{"compound": "Ti2C", "space_group": "P-3m1", "method": "WC", "remark": "doubtful: it includes the strain energy of another functional's geometry", "structural energy difference relative to the Fd-3m form [meV atom⁻¹]": 54.77}
{"compound": "orthorhombic AlB₃AsSb₃", "space_group": "Pmm2, No. 25", "method": "LDA", "formation enthalpy [eV/atom]": 0.26}
{"compound": "tetragonal Ti₃Pt₅", "space_group": "P4/mmm, No. 123", "method": "HSE06", "V/N [Å3/atom]": 15.5, "observed": "Ti3Pt5 (Ibam): volume 15.21 Å³/atom (diffraction)"}
{"compound": "BaLaN4", "space_group": "C2", "method": "PBEsol", "bulk modulus B [GPa]": 82}
{"compound": "trigonal Ge₃Sn₃S₂Se₄", "space_group": "P-3m1, No. 164", "method": "PBEsol", "single-crystal elastic constant C44 [GPa]": 59.23, "Poisson's ratio from the Hill-averaged bulk and shear moduli": 0.252, "longitudinal wave speed cL in a polycrystal [km/s]": 4.353, "aggregate shear-wave velocity VS [km/s]": 2.505, "θD from the mean sound velocity [K]": 291.6}
{"compound": "tetragonal AgAuSn₂", "space_group": "P4/mmm, No. 123", "method": "PBEsol", "density of states within about 0.2 eV of the Fermi energy [states/eV per atom]": 0.445, "G_Hill [GPa]": 4.64, "E_VRH [GPa]": 13.65, "single-crystal elastic constant C11 [GPa]": 82.85, "single-crystal elastic constant C12 [GPa]": 79.28, "single-crystal elastic constant C13 [GPa]": 80.74}
{"compound": "BaMgSe2", "space_group": "Cmcm", "system": "on the lattice of BaMgS2", "method": "PBEsol", "calculated electronic band gap [eV]": 1.49}
{"compound": "tetragonal WRh₂Al", "space_group": "P4/mmm, No. 123", "method": "r2SCAN", "V/N [Å3/atom]": 13.9}
{"compound": "rhombohedral BaCuZnIn", "space_group": "R3m, No. 160", "method": "LDA", "density of states within about 0.2 eV of the Fermi energy [states/eV per atom]": 0.695, "mean magnitude of the group velocity on the Fermi surface [10⁵ m/s]": 4.298}
{"compound": "orthorhombic Li₂GeSSe₂", "space_group": "Imm2, No. 44", "method": "PET-MAD-S 1.6 (machine-learned potential)", "formation enthalpy [eV/atom]": -0.92}
{"compound": "hexagonal Ti₆ZnTe₂", "space_group": "P-62m, No. 189", "method": "r2SCAN", "remark": "doubtful", "electron-phonon resistivity at 300 K [μΩ·cm]": 142.7}
{"compound": "GaAl2P2Sb", "space_group": "I-4m2", "system": "at 3 GPa", "method": "DD-RSH-CAM", "calculated electronic band gap [eV]": 1.52}
{"compound": "Pt2Al3", "space_group": "P-3m1", "method": "HSE06", "remark": "without LO-TO splitting", "highest phonon wavenumber at q = 0 (without LO–TO splitting) [cm⁻¹]": 360}
{"compound": "Cd5STe4", "space_group": "Imm2", "method": "r2SCAN", "V/N [Å3/atom]": 33.0}
{"compound": "tetragonal Cs₂SiClBr₅", "space_group": "I4mm, No. 107", "method": "r2SCAN", "V/N [Å3/atom]": 34.1}
{"compound": "HfNbW2C4", "space_group": "Cmmm", "method": "r2SCAN", "V/N [Å3/atom]": 11.0}
{"compound": "tetragonal CrPt₂Ni", "space_group": "P4/mmm, No. 123", "method": "HSE06", "net spin moment [μB/atom]": 1.20}
{"compound": "monoclinic ZrTi₂SSe₅", "space_group": "Cm, No. 8", "method": "BEEF-vdW", "density of states within about 0.4 eV of the Fermi energy [states/eV per atom]": 0.323}
{"compound": "monoclinic InAlGa₂TeSe₃", "space_group": "Cm, No. 8", "method": "LDA", "calculated electronic band gap [eV]": 0.54}
{"compound": "SnGe3C4", "space_group": "Amm2", "method": "SOGGA11", "static k value": 12.3}
{"compound": "orthorhombic TaNbSb₂O₁₀", "space_group": "Amm2, No. 38", "method": "HISS", "remark": "doubtful", "me* [m_e]": 1.03}
{"compound": "Li12Bi3Sb", "space_group": "Pm-3m", "method": "r2SCAN", "me* [m_e]": 0.34}
{"compound": "rhombohedral KInC₂O₆", "space_group": "R-3, No. 148", "system": "+1.6% biaxial strain in the (0001) plane", "method": "r2SCAN", "calculated min. direct gap [eV]": 4.618}
{"compound": "tetragonal CsAgPo", "space_group": "P4/nmm, No. 129", "method": "PET-MAD-S 1.6 (machine-learned potential)", "single-crystal elastic constant C44 [GPa]": 5.57, "Poisson's ratio from the Hill-averaged bulk and shear moduli": 0.311, "longitudinal wave speed cL in a polycrystal [km/s]": 2.147, "aggregate shear-wave velocity VS [km/s]": 1.125, "θD from the mean sound velocity [K]": 111.4}
{"compound": "rhombohedral lithium azide", "space_group": "R-3m, No. 166", "method": "LDA", "lowest Γ-point phonon frequency excluding acoustic modes (imaginary reported as negative) [cm⁻¹]": 118.3}
{"compound": "trigonal TaMo₃S₄Se₄", "space_group": "P3m1, No. 156", "method": "rVV10", "density of states within about 0.4 eV of the Fermi energy [states/eV per atom]": 0.226, "G_Hill [GPa]": 30.19, "E_VRH [GPa]": 76.12, "single-crystal elastic constant C11 [GPa]": 173.9, "single-crystal elastic constant C12 [GPa]": 52.47, "single-crystal elastic constant C13 [GPa]": 12.53}
{"compound": "zinc blende ZnO", "system": "+2.25% shear strain between [001] and [110]", "method": "HSE06", "calculated electronic band gap [eV]": 2.20, "observed": "unstrained ZnO (zinc blende, F-43m): band gap 3.27 eV"}
{"compound": "tetragonal ScRhPt₂", "space_group": "P4/mmm, No. 123", "system": "-2% uniaxial strain along [100]", "method": "HSE06", "calculated electronic band gap [eV]": 0.00}
{"compound": "tetragonal Lu₄Si₃GeS₄", "space_group": "I-42m, No. 121", "method": "r2SCAN+SOC", "V/N [Å3/atom]": 19.0}
{"compound": "rhombohedral In₂Al₅P₃As₄", "space_group": "R3m, No. 160", "method": "HSE06", "formation enthalpy [eV/atom]": -0.55}
{"compound": "trigonal Mo₆BGe₂", "space_group": "P-31m, No. 162", "method": "LAK", "density of states within about 0.4 eV of the Fermi energy [states/eV per atom]": 0.617}
{"compound": "tetragonal CdY₂ScC", "space_group": "P4/mmm, No. 123", "method": "PBEsol", "V/N [Å3/atom]": 21.5}